iridium palladium nickel germanide (IrPd₂NiGe₂) (P4̄m2, no. 115), uniaxially strained by +1.6% along [001] by PET-MAD-S 1.6 (machine-learned potential) → volume 14.6 Å³/atom
copper oxide (CuO) (P4₂/mmc, no. 131), -3% (001) biaxial strain by PBE → volume 10.8 Å³/atom; vs expt.: unstrained CuO (C2/c): volume 10.11 Å³/atom (diffraction)
TiNbN2 (P3m1) by LDA → volume 12.1 Å³/atom
cubic perovskite SrMnO₃, pressurized to 4.5 GPa by rVV10 → volume 11.1 Å³/atom; vs expt.: SrMnO3 (P63/mmc) at ambient pressure: volume 11.64 Å³/atom (diffraction)
cesium lead iodide (CsPbI₃) (Pm3̄m, no. 221) by r2SCAN → volume 50.8 Å³/atom; vs expt.: CsPbI3 (Pnma): volume 47.46 Å³/atom (295 K, diffraction)
Cd₄S₂SeTe (Cm, no. 8) by MS2 → volume 28.3 Å³/atom
HfWO4 (C2/m) by PBE → volume 12.9 Å³/atom
HfO2 (P42/nmc), -1% uniaxial strain along [001] by PBE → volume 11.1 Å³/atom; vs expt.: unstrained HfO2 (P21/c): volume 11.53 Å³/atom (diffraction)